| Crystal | Space group | Case | Method | Remark | Result | measured |
|---|---|---|---|---|---|---|
| rhombohedral La₃YO₆ | R3̄ | (213̄4) surface plane | HSE06, as a correction to r²SCAN | - | E_vac − EC (HSE06) -0.01 eV; ionisation potential at the HSE06 level 5.38 eV | - |
| trigonal barium cadmium tantalate | P3̄m1 | (011̄2) surface plane | HSE06, as a correction to r²SCAN | - | E_vac − EC (HSE06) 1.35 eV; ionization energy of the lowest-energy surface (HSE06) 6.51 eV | - |
| ZrSi2O6 | C2/c | (110) surface | HSE06, as a correction to r²SCAN | about 1.4 eV more on a face of like energy | E_vac − EC (HSE06) 1.42 eV; ionisation potential at the HSE06 level 8.21 eV | - |
| Zn4Ta2O9 | P-3c1 | (0001) surface | HSE06, as a correction to r²SCAN | - | E_vac − EC (HSE06) 2.17 eV; ionization energy of the lowest-energy surface (HSE06) 6.97 eV | - |
| HfGeO4 | I41/a | (001) surface | HSE06, as a correction to r²SCAN | - | E_vac − EC (HSE06) 2.61 eV; ionisation potential at the HSE06 level 8.85 eV | - |
| orthorhombic lead pyrotantalate | Cmc2₁ | (010) surface plane | HSE06, as a correction to r²SCAN | - | E_vac − EC (HSE06) 3.16 eV; ionization energy of the lowest-energy surface (HSE06) 7.27 eV | - |
| La3VO6 | Cmc21 | (110) surface | HSE06, as a correction to r²SCAN | about 0.8 eV more on a face of like energy | E_vac − EC (HSE06) 0.51 eV; ionisation potential at the HSE06 level 3.10 eV | - |
| 2H delafossite copper aluminum dioxide | - | (101̄0) surface plane | HSE06, as a correction to r²SCAN | - | E_vac − EC (HSE06) 2.51 eV; ionization energy of the lowest-energy surface (HSE06) 6.00 eV | - |
| pyrochlore lanthanum zirconium oxide | - | (211) surface plane | HSE06, as a correction to r²SCAN | a learned potential puts a cut that couldn't be used 0.42 J/m² lower | E_vac − EC (HSE06) 0.71 eV; ionization energy of the lowest-energy surface (HSE06) 6.37 eV | - |
| orthorhombic barium metasilicate | P2₁2₁2₁ | (001) surface plane | HSE06, as a correction to r²SCAN | - | E_vac − EC (HSE06) -0.08 eV; ionization energy of the lowest-energy surface (HSE06) 6.27 eV | - |
| tetragonal lithium calcium orthosilicate | I4̄2m | (001) surface plane | HSE06, as a correction to r²SCAN | - | E_vac − EC (HSE06) -1.27 eV; ionization energy of the lowest-energy surface (HSE06) 5.95 eV | - |
| cuprite (red copper oxide) | - | (111) surface plane | HSE06, as a correction to r²SCAN | - | E_vac − EC (HSE06) 3.59 eV; ionization energy of the lowest-energy surface (HSE06) 5.55 eV | ionisation energy = 5.62 eV (cuprite, simple cubic, (111) face, 300 K, photoemission with 6 eV laser light); Cu2O (cuprite, Pn-3m): electron affinity = 3.2 eV |
| 2H-YCuO2 | P63/mmc | (10-10) surface | HSE06, as a correction to r²SCAN | - | E_vac − EC (HSE06) 1.81 eV; ionization energy of the lowest-energy surface (HSE06) 5.76 eV | - |
| tetragonal Hf₃GeO₈ | I4̄2m | (001) surface plane | HSE06, as a correction to r²SCAN | - | E_vac − EC (HSE06) 2.45 eV; ionisation potential at the HSE06 level 8.83 eV | - |
| rhombohedral Ho₃ScO₆ | R3̄ | (213̄4) surface plane | HSE06, as a correction to r²SCAN | 4f levels left out | E_vac − EC (HSE06) 0.23 eV; ionisation potential at the HSE06 level 6.32 eV | - |
| monoclinic Ca₂Zr₃O₈ | C2/m | (100) surface plane | HSE06, as a correction to r²SCAN | - | E_vac − EC (HSE06) -0.05 eV; ionisation potential at the HSE06 level 5.35 eV | - |
| monoclinic Sr₄LaO(BO₃)₃ | Cm | (010) surface plane | HSE06, as a correction to r²SCAN | from the mean of two faces 0.4 eV apart; a learned potential puts a cut that couldn't be used 0.28 J/m² lower | E_vac − EC (HSE06) 0.43 eV; ionisation potential at the HSE06 level 6.15 eV | - |
| triclinic Ag₂Te₄O₁₁ | P1̄ | (001) surface plane | HSE06, as a correction to r²SCAN | - | E_vac − EC (HSE06) 3.71 eV; ionisation potential at the HSE06 level 6.61 eV | - |
| Hg3W2O9 | P21/m | (001) surface | HSE06, as a correction to r²SCAN | - | E_vac − EC (HSE06) 3.61 eV; ionisation potential at the HSE06 level 7.13 eV | - |
| rhombohedral Sr₆La₂Al₅Ta₃O₂₄ | R3̄m | (112̄0) surface plane | HSE06, as a correction to r²SCAN | - | E_vac − EC (HSE06) 2.19 eV; ionization energy of the lowest-energy surface (HSE06) 7.30 eV | - |
| monoclinic Ba₂LaTaO₆ | C2/m | (111̄) surface plane | HSE06, as a correction to r²SCAN | edges about 1.0 eV deeper on a face of like energy | E_vac − EC (HSE06) 0.18 eV; ionisation potential at the HSE06 level 5.30 eV | - |
| triclinic NaTbSi₂O₆ | P1̄ | (001) surface plane | HSE06, as a correction to r²SCAN | 4f levels left out | E_vac − EC (HSE06) 0.76 eV; ionization energy of the lowest-energy surface (HSE06) 6.75 eV | - |
| monoclinic Sr₂LaSbO₆ | P2₁/c | (001) surface plane | HSE06, as a correction to r²SCAN | edges about 1.0 eV deeper on a face of like energy | E_vac − EC (HSE06) 0.04 eV; ionisation potential at the HSE06 level 5.63 eV | - |
| ilmenite-type calcium metastannate | - | (0001) surface plane | HSE06, as a correction to r²SCAN | - | E_vac − EC (HSE06) 0.30 eV; ionization energy of the lowest-energy surface (HSE06) 5.16 eV | CaSnO3 (Pnma): ionisation energy = 8.305 eV (film, 12 nm, in situ UPS) |